* α-CaF2: PET-MAD-S 1.6+D3(BJ) (machine-learned potential) volume 13 Å³ per atom [expt.: volume 13.59 Å³/atom (diffraction)]
* Ga4I7 [R-3m]: DFT (PBEsol) hole mass (harmonic mean over directions) 0.945 m_e
* LaLuAl2O6 [P-3m1]: revPBE hole mass (harmonic mean over directions) 1.886 m_e
* Ag3Cu3N2 [P-4m2], -0.75% axial strain in the [110] direction: DFT (PBE) mean electron mass 0.62 electron masses
* CaLi2Si2 [I4/mmm], external pressure of 6 GPa: DFT-LDA density of states within about 0.2 eV of the Fermi level 0.289 states/eV per atom
* PtNi3 [C2/m], spin polarisation off: DFT (PBE) lattice constant a 16.71 Å, lattice constant b 2.648 Å, lattice constant c 4.408 Å, density 12.66 g/cm³, mean distance to the nearest neighbour 2.544 Å
* Ga4PN3 [P-43m]: PBE+D3(BJ) theoretical band gap 0.0 eV
* ordered Ge0.5Si0.5N [R3m]: PBE+D3(BJ) mean electron mass 0.49 electron masses
* WZr2SnTe8 [Pm], external pressure of 4 GPa: rev-vdW-DF2 volume 27 Å³ per atom
* Cd2AsI [R3m]: PBE+D3(BJ) density 5.376 g/cm³, mean distance to the nearest neighbour 2.677 Å, lattice constant a 4.502 Å, lattice constant c 22.53 Å, mean distance from the I site to its 4 nearest neighbours 3.106 Å
* MnFePtNi9 [P4mm], +1.2% shear strain between [110] and [001]: DFT (PBE) mean distance to the nearest neighbour 2.503 Å, shortest distance from Mn to its first shell of neighbours 2.516 Å, longest distance from Mn to its first shell of neighbours 2.548 Å
* HfTiN [Pm]: r2SCAN meta-GGA energy of formation -1.4 eV per atom
* Ru2Co2NiSi10 [R3m], +0.75% uniaxial strain along [0001]: SevenNet-0 (machine-learned potential) volume 14 Å³ per atom
* Sr2PdWO6 [Fm-3m]: r2SCAN meta-GGA density 6.983 g/cm³, mean distance to the nearest neighbour 2.129 Å, lattice constant a 8.114 Å, mean distance from the Pd site to its 6 nearest neighbours 2.142 Å
* LaScO3 [R-3c]: DFT (PBE) hole mass (harmonic mean over directions) 0.837 m_e
* K3Eu2AuAs2 [P63/mmc]: PBE+U lattice constant a 5.454 Å, lattice constant c 21.21 Å